Simulation summary

revPBE run on elpasolite Cs2NaYF6 (Fm-3m, No. 225) finished: atomic volume = 20.8 Å^3/atom
r2SCAN run on HfZrMo2N4 (Pmm2, No. 25), +2% equibiaxial strain in (001) finished: atomic volume = 11.2 Å^3/atom
PBE run on TiMn5Sn2 (Amm2, No. 38) (remark: doubtful) finished: distance from Ti to its farthest first-shell neighbor = 2.998 Å
LDA run on Cu (Fm-3m) finished: atomic volume = 10.9 Å^3/atom [measured: volume 11.81 Å³/atom (diffraction)]
PBE run on SnSi3CGe3 (Pmm2, No. 25) finished: ΔH_f = 0.30 eV per atom
PBE+D3(BJ) run on InSbSeTe2 (R3m, No. 160), -4.5% equibiaxial strain in (0001) finished: ε_zz (z normal to the (0001) plane) = 4.719 %
PBE run on CaCuV4O12 (P-1, No. 2) finished: atomic volume = 13.9 Å^3/atom
PBE run on HfWN2 (Ama2) finished: atomic volume = 11.0 Å^3/atom